DFT results

When ZrTi3Si3Ge (Pm, monoclinic) (ε_biax = +1.5% in the (010) plane) is calculated with DFT-PBE, the near-Fermi-level density of states (DOS, window half-width ≈ 0.2 eV) is 0.325 states/eV per atom, the strain energy per atom is 5.568 meV per atom and the average of the two in-plane principal stresses (tension taken as positive) is 3.530 GPa.
When CsMn2P2 (I4/mmm, tetragonal) is calculated with SCAN, the near-Fermi-level density of states (DOS, window half-width ≈ 0.2 eV) is 0.489 states/eV per atom, the spin polarisation in the vicinity of the Fermi level is -51.16 % and the maximum local spin moment is 2.175 μB. Experiment gives CsMn2P2 (I4/mmm) an ordered moment of 2.94 μB (for Mn, at 3.5 K, by neutron diffraction, on a powder).
When HfMoN2 (C2/m) is calculated with DFT-PBEsol, the near-Fermi-level density of states (DOS, window half-width ≈ 0.2 eV) is 0.237 states/eV per atom.
We ran DFT (LDA) on Ba2Sn2Se3Te3 (P-6m2, hexagonal) (2 GPa) (remark: doubtful) and found that its near-Fermi-level density of states (DOS, window half-width ≈ 0.2 eV) is 0.325 states/eV per atom.
When VSeTe (P-6m2) is calculated with DFT-PBE, the near-Fermi-level density of states (DOS, window half-width ≈ 0.2 eV) is 0.541 states/eV per atom, the spin polarisation in the vicinity of the Fermi level is -35.76 % and the maximum local spin moment is 1.149 μB.
When Nb2Cr2CN (P4mm, tetragonal) (-3% axial strain in the [100] direction) is calculated with r2SCAN+rVV10, the near-Fermi-level density of states (DOS, window half-width ≈ 0.2 eV) is 0.376 states/eV per atom.
When HfV2O6 (C222, orthorhombic) (ε_biax = -2% in the (100) plane) is calculated with vdW-DF-C09, the near-Fermi-level density of states (DOS, window half-width ≈ 0.2 eV) is 0.261 states/eV per atom, the spin polarisation in the vicinity of the Fermi level is 94.13 % and the maximum local spin moment is 0.916 μB.
We ran DFT-r2SCAN on MoSbI (P-6m2, hexagonal) (lattice parameters set to MoAsI values) and found that its near-Fermi-level density of states (DOS, window half-width ≈ 0.2 eV) is 0.862 states/eV per atom.
We ran rev-vdW-DF2 on NbWS2Te2 (P3m1, trigonal) (+1.5% axial strain in the [11-20] direction) and found that its near-Fermi-level density of states (DOS, window half-width ≈ 0.2 eV) is 0.637 states/eV per atom.
When NbMoS4 (P-6m2, hexagonal) (+0.5% axial strain in the [1-100] direction) is calculated with DFT (LDA), the near-Fermi-level density of states (DOS, window half-width ≈ 0.2 eV) is 0.426 states/eV per atom.
We ran DFT-PBEsol on VNbCSi (R3m, rhombohedral) (lattice parameters set to TiNbCSi values) and found that its near-Fermi-level density of states (DOS, window half-width ≈ 0.2 eV) is 0.904 states/eV per atom and its ⟨v_F⟩ is 3.469 10⁵ m/s.
When B2 CuZr (-0.5% axial strain in the [110] direction) is calculated with DFT-PBE, the near-Fermi-level density of states (DOS, window half-width ≈ 0.2 eV) is 1.329 states/eV per atom and the ⟨v_F⟩ is 3.047 10⁵ m/s.
When KTiPBr2 (P-6m2, hexagonal) (lattice parameters set to KHfPBr2 values) is calculated with DFT-PBE, the near-Fermi-level density of states (DOS, window half-width ≈ 0.2 eV) is 0.245 states/eV per atom.
We ran LDA (VWN) on Ta4GeC3 (P-43m, cubic) and found that its near-Fermi-level density of states (DOS, window half-width ≈ 0.2 eV) is 0.363 states/eV per atom.
We ran r2SCAN+rVV10 on mitrofanovite Pt3Te4 (R-3m) (+3% biaxial strain in the (0001) plane, other dimensions held) and found that its near-Fermi-level density of states (DOS, window half-width ≈ 0.2 eV) is 0.334 states/eV per atom, its strain energy per atom is 28.07 meV per atom and its average of the two in-plane principal stresses (tension taken as positive) is 6.003 GPa.
We ran DFT-PBEsol on ordered CdSe0.2Te0.8 (I4/mmm, tetragonal) (-1% axial strain in the [110] direction) and found that its near-Fermi-level density of states (DOS, window half-width ≈ 0.2 eV) is 0.422 states/eV per atom, its strain energy per atom is 0.807 meV per atom and its tension-positive uniaxial stress is -0.966 GPa.
We ran rev-vdW-DF2 on SbTaP2Cl2 (P-6m2, hexagonal) and found that its near-Fermi-level density of states (DOS, window half-width ≈ 0.2 eV) is 0.607 states/eV per atom.
When ordered NbAs0.5P0.5 (Imm2, orthorhombic) (strained +4.5% in shear between [010] and [100]) is calculated with vdW-DF-cx (remark: doubtful), the near-Fermi-level density of states (DOS, window half-width ≈ 0.2 eV) is 0.180 states/eV per atom and the ⟨v_F⟩ is 3.005 10⁵ m/s.
When CrB-type strontium monosilicide (Cmcm, orthorhombic) is calculated with DFT-r2SCAN, the near-Fermi-level density of states (DOS, window half-width ≈ 0.2 eV) is 0.314 states/eV per atom.
When a two-dimensional crystal of WVS4 (in-plane ε_xx = ε_yy = -3%) is calculated with DFT-r2SCAN, the near-Fermi-level density of states (DOS, window half-width ≈ 0.2 eV) is 0.506 states/eV per atom.
We ran RPBE on AgAuSn (I4/mmm, tetragonal) (+1.5% axial strain in the [110] direction) and found that its near-Fermi-level density of states (DOS, window half-width ≈ 0.2 eV) is 0.344 states/eV per atom.
When ScCrGa2 (Pmmm, orthorhombic) (lattice parameters set to ScNbGa2 values) is calculated with SCAN, the near-Fermi-level density of states (DOS, window half-width ≈ 0.2 eV) is 0.591 states/eV per atom, the ⟨v_F⟩ is 3.743 10⁵ m/s, the spin polarisation in the vicinity of the Fermi level is 11.28 % and the maximum local spin moment is 3.485 μB.
We ran DFT-PBE on Zr2VN3 (P-6m2, hexagonal) (lattice parameters set to Nb2VN3 values) and found that its near-Fermi-level density of states (DOS, window half-width ≈ 0.2 eV) is 0.547 states/eV per atom.
When Cu3SbSe4 (I-42m) (+2% biaxial strain in the (001) plane) is calculated with DFT-PBEsol, the near-Fermi-level density of states (DOS, window half-width ≈ 0.2 eV) is 0.343 states/eV per atom, the strain energy per atom is 3.528 meV per atom and the average of the two in-plane principal stresses (tension taken as positive) is 1.254 GPa.
When ordered Sn0.3Ge0.7 (R3m, rhombohedral) (ε_biax = +2.25% in the (0001) plane) is calculated with DFT-PBE, the near-Fermi-level density of states (DOS, window half-width ≈ 0.2 eV) is 0.128 states/eV per atom, the strain energy per atom is 8.466 meV per atom and the average of the two in-plane principal stresses (tension taken as positive) is 2.166 GPa.
When WPBr (P-6m2, hexagonal) is calculated with PBE+D3(BJ), the near-Fermi-level density of states (DOS, window half-width ≈ 0.2 eV) is 0.828 states/eV per atom.
When Cs2AuPBr6 (P4/mmm, tetragonal) (lattice parameters set to Cs2AuPI6 values) is calculated with PBEsol+D3(BJ) (remark: doubtful: the k-mesh, or the interpolation on it, may be too coarse), the near-Fermi-level density of states (DOS, window half-width ≈ 0.2 eV) is 0.189 states/eV per atom.
We ran DFT-PBEsol on Mn3Sn (P63/mmc, hexagonal) (ε_biax = +1.6% in the (0001) plane) (remark: doubtful) and found that its near-Fermi-level density of states (DOS, window half-width ≈ 0.2 eV) is 1.001 states/eV per atom and its spin polarisation in the vicinity of the Fermi level is 12.71 %.
When Ag3Cu3Sn2 (Pm, monoclinic) (ε_biax = +1.5% in the (001) plane) is calculated with DFT-PBEsol, the near-Fermi-level density of states (DOS, window half-width ≈ 0.2 eV) is 0.250 states/eV per atom, the strain energy per atom is 1.590 meV per atom and the average of the two in-plane principal stresses (tension taken as positive) is 0.764 GPa.
We ran DFT-PBEsol on β-manganese dioxide (P42/mnm, tetragonal) (uniaxial [001] strain of +2%, laterally clamped) and found that its near-Fermi-level density of states (DOS, window half-width ≈ 0.2 eV) is 0.228 states/eV per atom, its maximum local spin moment is 2.476 μB, its strain energy per atom is 4.580 meV per atom and its tension-positive uniaxial stress is 8.747 GPa. Measurements on unstrained MnO2 (P42/mnm) find an ordered moment of 2.34 μB (for Mn).
We ran DFT-PBE on ordered Ta1.5Nb1.5Ge (R32, rhombohedral) (+0.75% axial strain in the [0001] direction) and found that its near-Fermi-level density of states (DOS, window half-width ≈ 0.2 eV) is 1.213 states/eV per atom.
We ran AM05 on RuNbN2 (P4/mmm, tetragonal) (12 GPa) and found that its near-Fermi-level density of states (DOS, window half-width ≈ 0.2 eV) is 0.522 states/eV per atom and its ⟨v_F⟩ is 4.119 10⁵ m/s.